Simulation summary

* ScTe in #194: LDA volume 23.6 Å³ per atom [measured: volume = 24.71 Å³/atom (293 K, diffraction)]
* CaFeOTe in #11, -2% biaxial strain in the (001) plane: B3PW91 net magnetic moment 0.00 μB per atom
* C6H4ClNO in P21, at 0.5 GPa: rVV10 (remark: doubtful: it relaxed to a cell whose proportions differ from the given one's by over 8%) volume 10.9 Å³ per atom
* CuBiSb in #107, on the lattice of CuInSb: HSE06+D3(BJ) (remark: doubtful) mean Fermi velocity 10.04 10⁵ m/s
* TaFe3 in Pm-3m: r2SCAN+SOC density of states within about 0.2 eV of the Fermi level 0.849 states/eV per atom, largest spin moment on one atom 1.917 μB, largest orbital moment on one atom, in size 0.090 μB
* Pt2CuAl in Pmmm: SevenNet-0 (machine-learned potential) shear modulus (Hill average) 33.61 GPa, Young's modulus (Hill average) 95.25 GPa, energy relative to the P4/mmm structure 10.10 meV/atom, Poisson's ratio (Hill average) 0.417, longitudinal speed of sound in a polycrystal 4.088 km/s, transverse speed of sound in a polycrystal 1.542 km/s
* GaAl6P7 in #160, on the lattice of InAl6P7: r2SCAN computed band gap 1.89 eV
* Ti2ZrMoSe8 in C2/m: rVV10 bulk modulus 35 GPa
* MgAgAs-type HfNiSn: SevenNet-0 (machine-learned potential) bulk modulus 126 GPa
* W3S2Se2Te2 in #156, -3% biaxial strain in the (0001) plane: HSE06+D3(BJ) computed smallest direct gap 1.083 eV, energy relative to the unstrained cell 32.60 meV/atom, mean in-plane stress, positive in tension -9.168 GPa
* NbCrW in #115: PET-OMat-S (machine-learned potential) shear modulus (Hill average) 66.39 GPa, Young's modulus (Hill average) 181.4 GPa, elastic constant C11 325.8 GPa, elastic constant C12 170.5 GPa, elastic constant C13 184.8 GPa, elastic constant C33 302.4 GPa
* BaScIrO6 in #149: LDA net magnetic moment 0.19 μB per atom
* CaLuSeS in #99: PBEsol density of states within about 0.2 eV of the Fermi level 0.270 states/eV per atom, shear modulus (Hill average) 49.30 GPa, Young's modulus (Hill average) 122.3 GPa, elastic constant C11 137.2 GPa, elastic constant C12 78.30 GPa, elastic constant C13 19.17 GPa
* Ti3Ru in #225: HSE06 (remark: doubtful: the k-mesh, or the interpolation on it, may be too coarse) density of states within about 0.2 eV of the Fermi level 0.519 states/eV per atom, spin polarisation near the Fermi level -3.77 %
* Co2CuAl3 in #123, +0.75% biaxial strain in the (100) plane: PET-OMat-S (machine-learned potential) energy relative to the unstrained cell 0.924 meV/atom, mean in-plane stress, positive in tension 1.637 GPa
* KLiTeBr4Cl2 in #5: PBEsol density 3.293 g/cm³, mean distance to the nearest neighbour 2.669 Å, lattice constant a 6.787 Å, lattice constant b 11.87 Å, lattice constant c 7.065 Å, β of the conventional cell 91.47 °